Calculated properties

Task: estimate the WC result for CsAlSi (No. 187).
Answer: V/N 31.7 Å^3/atom

Q: What does hybrid DFT (HSE06) give for Pd$_{3}$Au (No. 139) (-2.25% (100) biaxial strain, out-of-plane dimension fixed) (remark: without LO-TO splitting)?
A: The highest Γ-point phonon frequency is 219 cm⁻¹.

Q: What does r2SCAN+SOC give for K2SrCd2S4 (C2/m)?
A: The calculated band gap is 2.09 eV.

Q: What does CAM-B3LYP give for chalcopyrite ZnSiN$_{2}$ (at p = 2.5 GPa)?
A: The calculated smallest direct gap is 8.015 eV.

Task: estimate the DD-r2SCANH result for Ag2NaTa3O9 (P-3m1).
Answer: calculated smallest direct gap 4.222 eV

Q: What does HSE12 give for CsH$_{2}$N (No. 8)?
A: The calculated smallest direct gap is 3.551 eV.

Task: estimate the DFT (r2SCAN) result for CdHg$_{3}$Zn$_{4}$S$_{8}$ (No. 156).
Answer: unit-cell parameter a 3.972 Å, lattice parameter c 26.43 Å, volumetric mass density 5.668 g/cc and average nearest-neighbor distance ⟨d$_{NN}$⟩ 2.403 Å

Task: estimate the r2SCAN+rVV10 result for TaCu$_{2}$Al (No. 123) (lattice fixed to that of TaRh$_{2}$Al) (remark: doubtful).
Answer: ⟨v$_{F}$⟩ 6.371 10⁵ m/s

Q: What does PET-OMAD-S (machine-learned potential) give for Zr$_{2}$As (No. 139) ([001] axis strained uniaxially by -1%)?
A: The V/N is 19.1 Å^3/atom.

Task: estimate the r2SCAN+D3(BJ) result for Hf$_{2}$Ti$_{2}$SSe$_{7}$ (No. 156).
Answer: lowest optical-branch frequency at the BZ center (negative for an imaginary mode) 16.63 cm⁻¹

Q: What does DFT-PBEsol give for SrTaNO$_{2}$ (No. 99)?
A: The elastic stiffness coefficient c$_{13}$ is 107.0 GPa, the elastic stiffness coefficient c$_{33}$ is 159.5 GPa, the elastic stiffness coefficient c$_{44}$ is 90.79 GPa, the VRH Poisson's ratio is 0.258, the polycrystalline longitudinal elastic wave velocity v$_{l}$ is 5.971 km/s and the shear sound speed (polycrystalline) is 3.410 km/s.

Q: What does DFT-PBEsol give for Heusler ScCu$_{2}$In (biaxially strained by +2% in the (001) plane)?
A: The V/N is 16.0 Å^3/atom.
When unstrained ScCu2In (Fm-3m) is measured, the volume is 16.09 Å³/atom (diffraction).

Q: What does r2SCAN+rVV10 give for GeCdSn$_{2}$SbAs$_{3}$ (No. 8)?
A: The calculated band gap is 0.00 eV.

Task: estimate the Stillinger-Weber (force field) result for Cd$_{3}$ZnS$_{3}$Te (No. 156) (+3% (0001) biaxial strain, out-of-plane dimension fixed).
Answer: lowest optical-branch frequency at the BZ center (negative for an imaginary mode) 44.42 cm⁻¹

Q: What does evGW0@r2SCAN give for Li$_{2}$SrI$_{4}$ (No. 12)?
A: The calculated band gap is 6.56 eV.

Q: What does MS1 give for RuPdNi$_{2}$Ge$_{2}$ (No. 99)?
A: The electronic DOS in a window of about ±0.2 eV centered on the Fermi energy is 0.696 states/eV per atom.

Task: estimate the hybrid DFT (HSE06) result for Al2In2GaN5 (R-3m).
Answer: calculated band gap 2.88 eV

Task: estimate the DFT (r2SCAN) result for Sc$_{6}$OsRu$_{3}$Au$_{2}$ (No. 107).
Answer: V/N 17.2 Å^3/atom

Q: What does HISS give for LaTiCu2Ga (I-4m2) (remark: doubtful: it relaxed to a cell whose proportions differ from the given one's by over 8%; without LO-TO splitting)?
A: The highest Γ-point phonon frequency is 221 cm⁻¹.

Task: estimate the PET-OMat-S (machine-learned potential) result for W$_{2}$IrNi (No. 47).
Answer: incompressibility 282 GPa

Q: What does DFT (r2SCAN) give for TaV$_{2}$ Laves phase (No. 227) (remark: without LO-TO splitting)?
A: The highest Γ-point phonon frequency is 357 cm⁻¹.

Task: estimate the DFT (LDA) result for cubic BAs (No. 216).
Answer: calculated band gap 1.13 eV
Experiment gives it a band gap of 1.82 eV (cubic (zinc blende), single crystal, 300 K, UV-visible absorption).

Q: What does DFT (r2SCAN) give for La2Al2SeS3 (Pm) (remark: doubtful: the cell and its end members may not have kept one structure)?
A: The ΔE$_{mix}$ vs. P21/m LaAlSe$_{2}$ and P21/m LaAlS$_{2}$ is 14.70 meV/atom.

Task: estimate the DD-r2SCANH result for Mg3ScGaO6 (R3m).
Answer: calculated band gap 5.93 eV

Q: What does rVV10 give for HfSeH$_{2}$ (No. 166) (biaxially strained by -2% in the (0001) plane)?
A: The E$_{strain}$ is 7.964 meV/atom and the average in-plane stress (σ$_{xx}$ + σ$_{yy}$)/2 (tensile > 0) is -5.038 GPa.

Q: What does MACE-MPA-0 (machine-learned potential) give for Ag$_{3}$Cu (No. 123)?
A: The V/N is 16.5 Å^3/atom.

Q: What does MACE-MPA-0 (machine-learned potential) give for YGaSe$_{2}$ (No. 6)?
A: The V/N is 23.0 Å^3/atom.

Task: estimate the DD-r2SCANH result for Fr3ScF6 (I4/m).
Answer: calculated band gap 10.45 eV

Task: estimate the SevenNet-l3i5 (machine-learned potential) result for CsKRbBiF6 (R3).
Answer: formation enthalpy -2.73 eV atom⁻¹

Task: estimate the PET-OMat-S (machine-learned potential) result for Mg$_{2}$CuInS$_{4}$ (No. 121).
Answer: Hill-averaged shear modulus G$_{H}$ 22.37 GPa, Young's modulus (Voigt–Reuss–Hill average) 59.64 GPa, elastic stiffness coefficient c$_{11}$ 77.28 GPa, elastic stiffness coefficient c$_{12}$ 51.41 GPa, elastic stiffness coefficient c$_{13}$ 50.64 GPa and elastic stiffness coefficient c$_{33}$ 76.69 GPa

Task: estimate the rVV10 result for NbBSe (No. 166).
Answer: V/N 15.5 Å^3/atom

Q: What does DFT-PBEsol give for CsRbSn$_{2}$O$_{3}$ (No. 166)?
A: The lowest optical-branch frequency at the BZ center (negative for an imaginary mode) is 43.76 cm⁻¹.